We ran r²SCAN+rVV10 on PdBa4P2 (space group I-42d) and found that its volume is 32.7 Å³ per atom.

We ran r2SCAN meta-GGA on AuLa3Ge (space group P-1) and found that its volume is 30.1 Å³ per atom.

When VBaTlSe4 (space group P21/m) is calculated with r²SCAN+rVV10, the volume is 30.0 Å³ per atom.

In the lab, Zn2SiO4 (R-3) shows a volume of 12.42 Å³/atom (diffraction). When Zn2SiO4 (zinc orthosilicate) (space group I-42m) is calculated with r2SCAN meta-GGA, the volume is 12.3 Å³ per atom.

We ran r2SCAN meta-GGA on IrRh9Cr2 (space group P4/mmm) and found that its volume is 13.7 Å³ per atom.

We ran r2SCAN meta-GGA on Cu3Pt6Ti (space group P21/m) and found that its volume is 14.2 Å³ per atom.

When FeRb2Se3 (space group Cmcm) is calculated with r²SCAN+rVV10, the volume is 29.9 Å³ per atom.

When Ca5Sb3O (space group I4/mcm) is calculated with r²SCAN+rVV10, the volume is 26.8 Å³ per atom.

We ran r2SCAN meta-GGA on HfTaAs3O12 (space group R3c) and found that its volume is 16.5 Å³ per atom.

We ran r2SCAN meta-GGA on V2B (space group Fddd) and found that its volume is 10.4 Å³ per atom.

When CsKReF6 (space group P-31c) is calculated with r2SCAN meta-GGA, the volume is 22.5 Å³ per atom.

We ran r2SCAN meta-GGA on GaPdRhMn (space group I-4m2) and found that its volume is 14.1 Å³ per atom.